Computed values

Q: What does SevenNet-0+D3(BJ) (machine-learned potential) give for Cl2HfN2Ti (Pmm2)?
A: The shear modulus (Hill average) is 26.27 GPa, the Young's modulus (Hill average) is 65.27 GPa and the Poisson's ratio (Hill average) is 0.242.

Task: estimate the DFT-LDA result for Ag5NiSn2 (Pmm2) (under 3 GPa).
Answer: lattice constant a 4.560 Å, lattice constant b 5.636 Å, lattice constant c 5.057 Å, density 10.68 g/cm³, mean distance to the nearest neighbour 2.749 Å and shortest distance from Sn to its first shell of neighbours 2.679 Å

Task: estimate the HSE06 hybrid DFT result for BaO6PbZr2 (Pmm2) ((100)-plane biaxial strain: -1.5%).
Answer: calculated band gap 4.88 eV

Q: What does WC give for CaO6Ru2Sr (Imm2)?
A: The magnetic moment is 0.36 μB/atom.

Task: estimate the PET-OMAD-S (machine-learned potential) result for BaIPSr (R3m) (remark: without LO-TO splitting).
Answer: highest zone-center phonon 211 cm-1

Q: What does DFT-LDA give for Co3Ni3Sn4S4 (Cm) (remark: doubtful: it includes the strain energy of another functional's geometry)?
A: The formation energy is -0.42 eV/atom.

Task: estimate the DFT (PBEsol) result for Cu2FeSe4Sn (I-42m) ((001)-plane biaxial strain: +1.5%).
Answer: magnetic moment 0.00 μB/atom

Task: estimate the DFT-LDA result for PbSiS4 (P-4m2).
Answer: bulk modulus 37 GPa

Q: What does DFT (PBEsol) give for alpha-Cd3O6Te ((010)-plane biaxial strain: +1.5%)?
A: The lattice constant a is 5.599 Å, the lattice constant b is 5.588 Å, the lattice constant c is 9.918 Å, the density is 7.269 g/cm³, the mean distance to the nearest neighbour is 2.034 Å and the shortest distance from O to its first shell of neighbours is 1.943 Å.
Measurements on Cd3O6Te (P21/c) find a = 5.499, b = 5.639 Å (X-ray diffraction, on the paper's own axes).

Q: What does PBE+D3(BJ) give for GeO6Si2 (C2) ((001)-plane biaxial strain: +2%)?
A: The energy relative to the unstrained cell is 2.756 meV/atom and the mean in-plane stress, positive in tension is 1.651 GPa.

Task: estimate the r2SCAN meta-GGA result for NbO6SnSr2 (I4/m).
Answer: density of states within about 0.2 eV of the Fermi level 0.171 states/eV per atom

Q: What does r2SCAN meta-GGA give for O4ScTa (P-4m2)?
A: The volume is 10.6 Å³/atom.

Task: estimate the DFT-LDA result for a sheet of ReMoS4.
Answer: formation energy -0.79 eV/atom

Task: estimate the BLYP result for MoSi4Ti (P2/c).
Answer: density of states within about 0.4 eV of the Fermi level 0.416 states/eV per atom

Task: estimate the HSEsol result for HfS8Ti2Zr (P2/m).
Answer: calculated band gap 1.03 eV

Q: What does PET-MAD-S 1.6+D3(BJ) (machine-learned potential) give for ordered Ga0.2Al0.8As (Imm2) (under uniaxial strain of -0.5% in the [001] direction)?
A: The energy relative to the unstrained cell is 0.126 meV/atom and the uniaxial stress, positive in tension is -0.351 GPa.

Task: estimate the PET-MAD-S 1.6 (machine-learned potential) result for Al2RhRu (Pm).
Answer: volume 13.3 Å³/atom

Task: estimate the DFT-LDA result for CuGaS2 (P4/mmm) (under uniaxial strain of -1.6% in the [001] direction).
Answer: volume 14.8 Å³/atom
Experimentally, unstrained CuGaS2 (I-42d) has a volume of 18.72 Å³/atom (diffraction).

Q: What does DFT (PBEsol) give for B8CrFe (P2/m) ((001)-plane biaxial strain: +2.4%)?
A: The longest distance from B to its first shell of neighbours is 2.280 Å and the strain normal to the (001) plane is -0.514 %.

Task: estimate the DFT (PBE) result for ordered WS0.75Se1.25 (Cm) (Cm configuration, 40% heteroatomic pairs) (remark: doubtful: it includes the strain energy of another functional's geometry).
Answer: formation energy -0.65 eV/atom

Q: What does DFT (PBE) give for HfO4Si (I-4m2) ((001)-plane biaxial strain: +1.5%)?
A: The mean electronic relative permittivity is 3.782, the long-wavelength refractive index (mean over directions) is 1.945 and the birefringence (extraordinary less ordinary index) is 0.031.
As measured, unstrained HfO4Si (phase not stated) has an electronic permittivity of 3.8.

Q: What does DFT-LDA give for InN3Sc2 (Cmcm)?
A: The electron effective mass is 0.53 m_e.

Q: What does optB88-vdW give for post-perovskite CaIrO3 (under 4 GPa) (remark: doubtful)?
A: The density of states within about 0.2 eV of the Fermi level is 0.642 states/eV per atom and the largest spin moment on one atom is 0.194 μB.

Q: What does DFT (PBE) give for LiMgO4P (Pnma) (remark: doubtful: it includes the strain energy of another functional's geometry)?
A: The formation energy is -2.57 eV/atom.